First-principles data

According to DFT-PBE, Ge2Ga2Se5 (P-3m1) (remark: doubtful: it includes the strain energy of another functional's geometry) has a heat of formation of -0.32 eV per atom. At the DFT-PBEsol level, zinc-blende InN shows a mean atomic volume of 15.5 Å^3/atom. In the lab, InN (P63mc) shows a volume of 15.39 Å³/atom (diffraction). At the PBE+U level, a two-dimensional structure of VSSe (isotropic in-plane strain of -1%) (remark: doubtful) shows an electron affinity (EA) of 6.20 eV. According to PBE+U, Ag2Ni2Si2O7 (Ama2) has a maximum spin magnetic moment on a single atom of 1.810 μ_B. According to MEAM (force field), CoNi₂Al₃ (P4/mmm) ([100], [001] shear strain component = +6.75%) has a strain-induced change in total energy of 20.65 meV/atom and a τ_shear of 8.293 GPa. According to DFT-PBEsol, InGaZnO₄ (R3m) ((0001) biaxial strain, ε = +2.4%) has a strain-induced change in total energy of 9.932 meV/atom and an average in-plane stress (tensile positive) of 5.619 GPa. At the MACE-MPA-0 (machine-learned potential) level, TaNbV₂O₁₀ (Pm) (uniaxial [010] strain of +2%, laterally clamped) shows a strain-induced change in total energy of 4.183 meV/atom and a uniaxial stress σ (positive in tension) of 4.823 GPa. At the DFT-r2SCAN level, Mo₆GaAs (Pm3̄) shows a density of states within about 0.2 eV of the Fermi energy of 0.455 states/eV per atom. At the DFT-r2SCAN level, B2 NiGa (Pm-3m) (on the lattice of NiAl) shows a density of states within about 0.2 eV of the Fermi energy of 0.403 states/eV per atom, a mean Fermi velocity ⟨vF⟩ of 7.749 10⁵ m/s, an isotropic shear modulus μ (Hill approximation) of 53.63 GPa, an E_VRH of 147.1 GPa, a second-order elastic constant C12 of 176.7 GPa and a maximum spin magnetic moment on a single atom of 0.000 μ_B. At the rev-vdW-DF2 level, W4S3Se5 (P3m1) (+1.5% uniaxial strain along [0001]) shows a theoretical min. direct gap of 1.029 eV. According to PBE+D3(BJ), TiWS₃Se (P3m1) has a heat of formation of -1.02 eV per atom. According to PET-OMat-S (machine-learned potential), sinoite (Si₂N₂O) ((010) biaxial strain, ε = -3%) has a mean atomic volume of 11.6 Å^3/atom. Experiment gives unstrained Si2N2O (Cmc21) a volume of 11.82 Å³/atom (diffraction). According to HSE06@PBE, In2GeSiO7 (Cm) (-1% uniaxial strain along [100]) has a theoretical min. direct gap of 4.315 eV. According to GFN1-xTB (tight binding), cubic InP (F4̄3m) has a bulk modulus of 68 GPa. Experimentally, it has a bulk modulus of 72.3 GPa (zincblende). At the PET-OMat-S (machine-learned potential) level, FeCoNiPb (F-43m) shows a second-order elastic constant C11 of 99.39 GPa, a second-order elastic constant C12 of 130.5 GPa and a second-order elastic constant C44 of 6.41 GPa. According to DFT (LDA), NaI (Fm3̄m) ((110) biaxial strain, ε = +1.6%) has a theoretical band gap of 3.77 eV. In the lab, unstrained NaI (Fm-3m) shows a band gap of 5.9 eV (300 K, Tl-activated scintillator). According to DFT-PBEsol, beta-Sn₃N₄ (P6₃/m) ((0001) biaxial strain, ε = +2%) has a frequency of the lowest Γ-point optical mode (negative values denote imaginary frequencies) of 56.03 cm^-1. At the DFT-r2SCAN level, KO₃Cl phase II (R3m) shows an isotropic shear modulus μ (Hill approximation) of 11.78 GPa, an E_VRH of 29.35 GPa, a second-order elastic constant C11 of 45.53 GPa, a second-order elastic constant C12 of 14.10 GPa and a second-order elastic constant C13 of 15.13 GPa. At the DFT-PBEsol level, Cu₄TiS₄ (I4̄2m) (P = 20 GPa) shows a mean atomic volume of 14.4 Å^3/atom. According to HSE06@PBE, ordered W₀.₅Mo₀.₅S₂ (P6̄m2) has a theoretical band gap of 1.41 eV. Experimentally, W0.5Mo0.5S2 (alloy, P63/mmc) has a band gap of 1.4 eV (photoluminescence at ambient conditions). At the DFT-PBE level, body-centered tetragonal In shows a second-order elastic constant C44 of 9.47 GPa. As measured, it has a C44 of 6.51 GPa (tetragonal, single crystal, 300 K, adiabatic). At the PBE0@PBE level, SiCO₄ (C2) (P = 7.5 GPa) shows a theoretical min. direct gap of 7.717 eV. According to DFT-PBEsol, ZrTaNb4N6 (P3m1) (+1.5% biaxial strain in the (0001) plane) has a mean atomic volume of 10.9 Å^3/atom. According to SevenNet-l3i5 (machine-learned potential), Sc₆NiTe₂ (P6̄2m) has a mean atomic volume of 21.8 Å^3/atom. According to PBE+D3(BJ), AuCuO4 (Amm2) has a lattice parameter a of 4.506 Å, a unit-cell parameter c of 10.04 Å and a mass density of 7.961 g/cc. At the PBE+D3(BJ) level, AsTaF₈ (Cmmm) (P = 1.5 GPa) shows a mean atomic volume of 14.0 Å^3/atom. According to GW (G0W0 from PBE), InAl2N3 (P3m1) (-4.5% biaxial strain in the (0001) plane, other dimensions held) has a theoretical min. direct gap of 2.166 eV. According to DFT-PBEsol, Cu₂InAlO₄ (C2/m) has a minimum first-shell distance around In of 2.146 Å and a d_max from In to its first coordination shell of 2.181 Å. According to AM05, Fe₄CoNi₅ (P4/mmm) has a theoretical band gap of 0.00 eV. At the DFT-r2SCAN level, rock-salt GeSe (Fm-3m) (at 3 GPa) shows a lattice parameter a of 5.535 Å, a mass density of 5.937 g/cc, a ⟨dNN⟩ of 2.768 Å, a minimum first-shell distance around Se of 2.768 Å, a d_max from Se to its first coordination shell of 2.768 Å and a ΔV/V of -4.280 %. Experimentally, GeSe (high-temperature cubic B1, Fm-3m) at ambient pressure has a = 5.73 Å. Experimentally, GeSe (orthorhombic, Pnma) at ambient pressure has a density of 5.6 g/cm³ (298 K). At the DFT-PBE level, Na₃ClI₂ (P3̄m1) ((0001) biaxial strain, ε = +3%) shows a lattice parameter a of 4.552 Å, a unit-cell parameter c of 10.56 Å, a mass density of 3.139 g/cc, a ⟨dNN⟩ of 3.131 Å, a minimum first-shell distance around I of 3.239 Å and a d_max from I to its first coordination shell of 3.241 Å. At the DFT-r2SCAN level, KMgP (P4/nmm) (remark: without LO-TO splitting) shows a highest phonon wavenumber at q = 0 (without LO–TO splitting) of 347 cm^-1.